Simulation summary

PBEsol+D3(BJ) run on NaH2N (space group #113), (001)-plane biaxial strain: -0.5% (remark: without LO-TO splitting) finished: highest Γ-point phonon frequency = 3199 1/cm [experiment: unstrained NaH2N (Fddd): highest zone-centre phonon = 3258 cm⁻¹ (powder, 295 K, Raman spectroscopy)]
HSE06 run on NiPdAg4 (space group Pmmm), on the lattice of PtPdAg4 (remark: without LO-TO splitting) finished: highest Γ-point phonon frequency = 162 1/cm
PBEsol run on SrAlPd2Ga (space group I-4m2) (remark: without LO-TO splitting) finished: highest Γ-point phonon frequency = 260 1/cm
PBEsol run on ZrGaSe (space group P4/nmm) (remark: without LO-TO splitting) finished: highest Γ-point phonon frequency = 232 1/cm
PBEsol run on YN (space group #194) (remark: without LO-TO splitting) finished: highest Γ-point phonon frequency = 438 1/cm
PET-OMat-S (machine-learned potential) run on HfY2N (space group #71), same cell size and shape as Sc2HfN (remark: without LO-TO splitting) finished: highest Γ-point phonon frequency = 556 1/cm
PBEsol run on ordered Rb0.8K0.2H (space group #166) (remark: without LO-TO splitting) finished: highest Γ-point phonon frequency = 738 1/cm
LDA run on ZrAsSe (space group #71) (remark: without LO-TO splitting) finished: highest Γ-point phonon frequency = 263 1/cm
PBEsol run on Ga3SbNAs3 (space group #25) (remark: without LO-TO splitting) finished: highest Γ-point phonon frequency = 400 1/cm
HISS run on MnW3 (space group #65) (remark: doubtful; without LO-TO splitting) finished: highest Γ-point phonon frequency = 252 1/cm
HSE06 run on delta-Ni2Al3 (space group #164), applied [0001]–[11-20] shear of +1.5% (remark: without LO-TO splitting) finished: highest Γ-point phonon frequency = 378 1/cm
PBEsol run on AgLa2 (space group P4/mmm) (remark: without LO-TO splitting) finished: highest Γ-point phonon frequency = 103 1/cm
HSE06 run on InPt2Mg (space group #139), (001)-plane biaxial strain: -3% (remark: without LO-TO splitting) finished: highest Γ-point phonon frequency = 309 1/cm
r2SCAN run on ordered InP0.5As0.5 (space group #156) (remark: without LO-TO splitting) finished: highest Γ-point phonon frequency = 305 1/cm
PET-MAD-S 1.6 (machine-learned potential) run on AuPt2Hf (space group #139), (001)-plane biaxial strain: +1% (remark: without LO-TO splitting) finished: highest Γ-point phonon frequency = 144 1/cm
r2SCAN run on VW3Si2C6 (space group #156), P = 2.5 GPa (remark: without LO-TO splitting) finished: highest Γ-point phonon frequency = 784 1/cm
PET-MAD-S 1.6 (machine-learned potential) run on Al4Ru2Ti3Sc3 (space group #139), applied [100]–[001] shear of +4.5% (remark: without LO-TO splitting) finished: highest Γ-point phonon frequency = 348 1/cm
LDA run on Ga4PAs2Sb (space group #38) (remark: without LO-TO splitting) finished: highest Γ-point phonon frequency = 341 1/cm
PBEsol run on CaH4Se2Br2 (space group C2/m) (remark: without LO-TO splitting) finished: highest Γ-point phonon frequency = 2198 1/cm
PET-OMat-S (machine-learned potential) run on Ga2Co2LaB (space group #123) (remark: without LO-TO splitting) finished: highest Γ-point phonon frequency = 525 1/cm
rVV10 run on Zr3Se4Te2 (space group #164), same cell size and shape as Sn3Se4Te2 (remark: without LO-TO splitting) finished: highest Γ-point phonon frequency = 216 1/cm
r2SCAN run on InYS2 (space group #166) (remark: without LO-TO splitting) finished: highest Γ-point phonon frequency = 267 1/cm
PBEsol run on L12 Pd3V, (111)-plane biaxial strain: +0.8% (remark: not the ground state; without LO-TO splitting) finished: highest Γ-point phonon frequency = 220 1/cm
r2SCAN run on Ga2CuLiSe2S2 (space group #5) (remark: without LO-TO splitting) finished: highest Γ-point phonon frequency = 398 1/cm
MACE-MPA-0 (machine-learned potential) run on Co4NiTi (space group #216) (remark: without LO-TO splitting) finished: highest Γ-point phonon frequency = 362 1/cm
r2SCAN run on Cd2MgS3 (space group #71) (remark: without LO-TO splitting) finished: highest Γ-point phonon frequency = 262 1/cm
HSE06 run on Y2LaCu (space group P4mm) (remark: without LO-TO splitting) finished: highest Γ-point phonon frequency = 132 1/cm
PET-OMAD-S (machine-learned potential) run on In2Ga3As2Sb3 (space group R3m), +0.5% biaxial strain in the (10-10) plane (remark: without LO-TO splitting) finished: highest Γ-point phonon frequency = 238 1/cm
PBEsol run on Al3InNSb3 (space group #160) (remark: without LO-TO splitting) finished: highest Γ-point phonon frequency = 535 1/cm
HSE06 run on PdPtScY (space group #216) (remark: without LO-TO splitting) finished: highest Γ-point phonon frequency = 214 1/cm
PBEsol run on BiMgK (space group #129) (remark: without LO-TO splitting) finished: highest Γ-point phonon frequency = 248 1/cm
PBEsol+D3(BJ) run on CBrN (space group #59), P = 8 GPa (remark: without LO-TO splitting) finished: highest Γ-point phonon frequency = 2238 1/cm [experiment: CBrN (Pmmn) at ambient pressure: highest zone-centre phonon = 2190 cm⁻¹ (polycrystal, 78 K, Raman)]